Calculations on NbSi (space group Cmmm) with GGA-PBE yield an isotropic aggregate VS of 3.461 km s⁻¹ and a Debye temperature derived from elastic moduli of 458.2 K. Calculations on Mo3N4Zr (space group P-6m2) (P3m1 atomic arrangement with 6% mixed pairs) with GGA-PBEsol yield an isotropic aggregate VS of 4.964 km s⁻¹ and a Debye temperature derived from elastic moduli of 752.8 K. With GGA-PBEsol, we obtain for Ge2N8Si3Sn (space group C2) an isotropic aggregate VS of 4.523 km s⁻¹ and a Debye temperature derived from elastic moduli of 675.6 K. With GGA-PBEsol, we obtain for Al2TaTi (space group Pmmm) an isotropic aggregate VS of 3.109 km s⁻¹ and a Debye temperature derived from elastic moduli of 409.4 K. Calculations on AlAs2Ga2P (space group I-4m2) with GGA-PBEsol yield an isotropic aggregate VS of 3.187 km s⁻¹ and a Debye temperature derived from elastic moduli of 376.7 K. Calculations on Br3Cl3Cs2Ge2 (space group Cm) with GGA-PBEsol yield an isotropic aggregate VS of 1.581 km s⁻¹ and a Debye temperature derived from elastic moduli of 164.5 K. Calculations on CuGaS2 (space group Amm2) with SevenNet-0+D3(BJ) (machine-learned potential) yield an isotropic aggregate VS of 2.067 km s⁻¹ and a Debye temperature derived from elastic moduli of 261.9 K. Measurements on CuGaS2 (I-42d) find a Debye temperature of 356 K (single crystal). Calculations on ScAlO3 (scandium aluminate) (space group R32) (R3 atomic arrangement with 29% mixed pairs) with SevenNet-0 (machine-learned potential) yield an isotropic aggregate VS of 4.768 km s⁻¹ and a Debye temperature derived from elastic moduli of 729.2 K. As measured, ScAlO3 (perovskite, Pnma) has a transverse speed of sound of 5.72 km/s (isotropic aggregate). With r²SCAN, we obtain for Al4PSb3 (space group Pmm2) an isotropic aggregate VS of 3.057 km s⁻¹ and a Debye temperature derived from elastic moduli of 337.1 K. With GGA-PBE, we obtain for VWC2 (space group P-6m2) an isotropic aggregate VS of 3.332 km s⁻¹ and a Debye temperature derived from elastic moduli of 493.7 K. Calculations on B2 NiAl (space group Pm-3m) with GGA-PBE yield an isotropic aggregate VS of 3.503 km s⁻¹, a Debye temperature derived from elastic moduli of 507.5 K, a C11 of 202.7 GPa, a C12 of 137.1 GPa, a C13 of 135.5 GPa and a C33 of 207.3 GPa. Experiment gives it a C11 of 204.6 GPa (single crystal) and a C12 of 137 GPa. Calculations on 2H-gallium arsenide with GFN1-xTB (tight binding) yield an isotropic aggregate VS of 2.444 km s⁻¹ and a Debye temperature derived from elastic moduli of 280.5 K. As measured, GaAs (F-43m) has a transverse speed of sound of 3.35 km/s (single crystal, 300 K, piezoelectrically active shear mode) and a Debye temperature of 350 K. With GFN1-xTB (tight binding), we obtain for SnGe (space group P63mc) an isotropic aggregate VS of 2.029 km s⁻¹ and a Debye temperature derived from elastic moduli of 222.7 K. Calculations on cubic titanium trialuminide with GGA-PBE yield an isotropic aggregate VS of 4.533 km s⁻¹ and a Debye temperature derived from elastic moduli of 596.5 K. Experiment gives TiAl3 (I4/mmm) a Debye temperature of 681 K (single crystal, 295 K, from elastic constants, ultrasonic velocities). Calculations on MnZn3 (space group Pm-3m) with GGA-PBEsol (remark: not the ground state) yield an isotropic aggregate VS of 2.736 km s⁻¹ and a Debye temperature derived from elastic moduli of 384.6 K. Calculations on CuPt-ordered Al0.5Ga0.5As with GGA-PBE yield an isotropic aggregate VS of 3.050 km s⁻¹ and a Debye temperature derived from elastic moduli of 350.8 K. With r²SCAN, we obtain for LiReO4 (lithium perrhenate) (space group Fd-3m) an isotropic aggregate VS of 1.506 km s⁻¹ and a Debye temperature derived from elastic moduli of 211.8 K. With r²SCAN, we obtain for AlAsGaP (space group I2_12_12_1) an isotropic aggregate VS of 3.604 km s⁻¹ and a Debye temperature derived from elastic moduli of 427.8 K. Calculations on AsGaInP (space group Pmm2) with GGA-PBEsol yield an isotropic aggregate VS of 2.691 km s⁻¹ and a Debye temperature derived from elastic moduli of 309.3 K. Calculations on ordered Mg0.25Zn0.75Se (space group Cm) with GGA-PBE yield an isotropic aggregate VS of 2.231 km s⁻¹ and a Debye temperature derived from elastic moduli of 256.0 K. Calculations on InGa2AlSb4 (space group Pm) with GGA-PBEsol yield an isotropic aggregate VS of 2.276 km s⁻¹ and a Debye temperature derived from elastic moduli of 242.2 K. With r²SCAN, we obtain for ordered Sc0.8Ga0.2N (space group Immm) an isotropic aggregate VS of 5.519 km s⁻¹ and a Debye temperature derived from elastic moduli of 817.0 K. Calculations on Li3Ni2O6Sb (space group C2/c) with MACE-MPA-0 (machine-learned potential) yield an isotropic aggregate VS of 3.386 km s⁻¹ and a Debye temperature derived from elastic moduli of 521.1 K. With PET-OMat-S (machine-learned potential), we obtain for CrN2Nb (space group Fd-3m) an isotropic aggregate VS of 3.893 km s⁻¹ and a Debye temperature derived from elastic moduli of 606.2 K. Calculations on Ga3AsSb2 (space group Imm2) with r²SCAN yield an isotropic aggregate VS of 2.625 km s⁻¹ and a Debye temperature derived from elastic moduli of 289.8 K. Calculations on Ge2N4Sn (space group Cc) with GGA-PBEsol yield an isotropic aggregate VS of 3.353 km s⁻¹ and a Debye temperature derived from elastic moduli of 480.5 K. With r²SCAN, we obtain for ordered InP0.75As0.25 (space group I-42m) an isotropic aggregate VS of 2.594 km s⁻¹ and a Debye temperature derived from elastic moduli of 289.1 K. Calculations on Al2PAs (space group Pmn21) with PBEsol+D3(BJ) yield an isotropic aggregate VS of 3.678 km s⁻¹ and a Debye temperature derived from elastic moduli of 441.3 K. With GGA-PBE, we obtain for Al2AsGaN2 (space group Imm2) an isotropic aggregate VS of 3.841 km s⁻¹ and a Debye temperature derived from elastic moduli of 527.1 K. With r²SCAN, we obtain for ordered AlP0.25As0.75 (space group P-4m2) an isotropic aggregate VS of 3.702 km s⁻¹ and a Debye temperature derived from elastic moduli of 434.9 K. Calculations on Si (silicon) with Stillinger-Weber (force field) yield an isotropic aggregate VS of 4.535 km s⁻¹ and a Debye temperature derived from elastic moduli of 555.1 K. When it is measured, the transverse speed of sound is 5.33 km/s and the Debye temperature is 640 K. With MACE-MPA-0 (machine-learned potential), we obtain for CdIn2Se2Te2 (space group Aem2) an isotropic aggregate VS of 1.558 km s⁻¹ and a Debye temperature derived from elastic moduli of 159.5 K.